Simulation summary

Calculations on Ag10AlCd (space group C2/m) with PET-OMAD-S (machine-learned potential) yield an average volume per atom of 16.7 Å³/atom.
With PET-OMat-S (machine-learned potential), we obtain for CaFeAs2O6 (space group R3) a lowest zone-centre optic mode frequency (negative when imaginary) of 49.29 cm^-1.
Calculations on C14H10Cl4FeO2S7 (space group P-1) with r²SCAN+D3(BJ) yield a longest H–neighbour distance in the first coordination sphere of 1.093 Å.
With r2SCAN, we obtain for Heusler TiCo2Al (space group Fm-3m) an elastic tensor component C12 of 126.9 GPa, an elastic tensor component C44 of 136.3 GPa, a max. atomic spin moment ms of 0.817 μ_B, an isotropic Poisson ratio (VRH) of 0.244, a longitudinal sound velocity vl (polycrystalline) of 7.207 km s⁻¹ and a transverse acoustic velocity vT in polycrystalline form of 4.194 km s⁻¹. When it is measured, the ordered moment is 0.35 μB (for Co).
Calculations on In3PAs2 (space group P4/mmm) with HSE06 yield a N(E) within ~0.2 eV of EF of 0.410 states/eV per atom.
Calculations on CsSe3 (space group P-1) (+1.6% uniaxial strain along [001]) with PET-OMat-S+D3(BJ) (machine-learned potential) yield an average volume per atom of 34.1 Å³/atom.
With r2SCAN, we obtain for manganese tetraboride (space group Pnnm) (uniaxial strain ∥ [100]: +0.75%) a longest B–neighbour distance in the first coordination sphere of 2.148 Å and an average lateral strain of -0.096 %.
With SevenNet-0 (machine-learned potential), we obtain for HfTa3Nb3C7 (space group R3m) a ΔEf of -0.66 eV/atom.
With HSEsol, we obtain for Hf2ZrW3N6 (space group P-62m) a N(E) within ~0.4 eV of EF of 0.107 states/eV per atom.
Calculations on Sn9Si2C (space group P3m1) (ε = -2.4% along [1-100], all other strain components zero) with PET-MAD-S 1.6 (machine-learned potential) yield a strain energy per atom of 4.020 meV/atom and an axial stress under uniaxial loading (tensile positive) of -1.877 GPa.
Calculations on LuNb2Al4 (space group I4/mmm) (+1% biaxial strain in the (001) plane) with optB88-vdW yield a N(E) within ~0.2 eV of EF of 0.513 states/eV per atom.
Calculations on diindium selenide (space group Fmm2) with PBEsol yield a N(E) within ~0.2 eV of EF of 0.337 states/eV per atom and an average Fermi velocity of 6.933 10⁵ m/s.
With HSE06+BSE, we obtain for Si4SO7 (space group R3) a n at 589 nm including e–h interaction of 2.183.
With PBEsol, we obtain for Ag8In2SnPbSb4 (space group Cmmm) (remark: without LO-TO splitting) an ω_max(Γ) of 146 cm^-1.
Calculations on Ca2Au2Ga3Al (space group Cm) (+3.6% uniaxial strain along [100]) with r2SCAN yield a N(E) within ~0.2 eV of EF of 0.277 states/eV per atom, a strain energy per atom of 8.539 meV/atom and an axial stress under uniaxial loading (tensile positive) of 3.792 GPa.
Calculations on Sc2Ti2Ni7Pd5 (space group I-42m) with OFR2 yield a N(E) within ~0.4 eV of EF of 0.764 states/eV per atom.